Formula & Symmetry & Theory & Volume [Å³/atom] & experiment \\
\hline
Ag2FeTeO6 & P21/c & r2SCAN+U & 11.4 & - \\
Sc10Ga3As3 & P-62m & r2SCAN & 20.1 & - \\
Ba4Sr5Ca3 & P-1 & r2SCAN & 56.2 & - \\
CrMn3 & P-4m2 & r2SCAN & 14.7 & - \\
Ba2CaPd4In3 & P-4m2 & r2SCAN & 25.6 & - \\
PdCu2Sn4 & R-3m & r2SCAN & 20.4 & - \\
Li2Cu2(SO4)3 & C2/c & r2SCAN+U & 11.5 & - \\
C7H11MnN5O7 & P-1 & r2SCAN+rVV10 & 9.4 & - \\
Ti3PdPt2Zn2Al & Amm2 & r2SCAN & 15.1 & - \\
K2BiWO4(PO4) & Ibca & r2SCAN & 16.7 & volume = 16.63 Å³/atom (293 K, diffraction) \\
YAuAl4Ge2 & R-3m & r2SCAN & 19.8 & - \\
carbon & P63/mmc & r2SCAN+rVV10 & 8.9 & C (Fd-3m): volume = 5.67 Å³/atom (diffraction) \\
Cs2MnSiO4 & Cmc21 & r2SCAN+U & 19.2 & - \\
ZrTaGa & P4/nmm & r2SCAN & 19.0 & - \\
(H3O)Cl·5H2O & Pbcm & r2SCAN+rVV10 & 8.5 & - \\
CoTi3S6 & P-31c & r2SCAN & 17.2 & - \\
Ag3ZnIn & P-1 & r2SCAN & 17.6 & - \\
Ni2GaGe3 & C2221 & r2SCAN & 14.5 & - \\
Pd5Te & C2/m & r2SCAN & 16.1 & - \\
Ca3Ag2Ga7 & R-3m & r2SCAN & 19.7 & - \\
GaOsO4 & I41md & r2SCAN & 10.4 & - \\
K4La3NpSe8 & R-3m & r2SCAN+rVV10 & 31.4 & - \\
BaNp2F11 & Ima2 & r2SCAN+U & 19.8 & - \\
Ti2PdN & R3m & r2SCAN & 12.7 & - \\
Li4FeAlO6 & C2 & r2SCAN+U & 8.1 & - \\
Zr2MnNi3 & P63/mmc & r2SCAN & 14.4 & - \\
Ra2ScUO6 & Fm-3m & r2SCAN+U & 15.9 & - \\
Zr2AlGe & P21/m & r2SCAN & 19.2 & - \\
ZrAu3Al2 & P63/mmc & r2SCAN & 17.5 & - \\
PaNp4S10 & I4/m & r2SCAN & 23.0 & - \\
Ta3W4Mo & P4/mmm & r2SCAN & 16.5 & - \\
NaRhUS3 & Cmcm & r2SCAN & 20.9 & - \\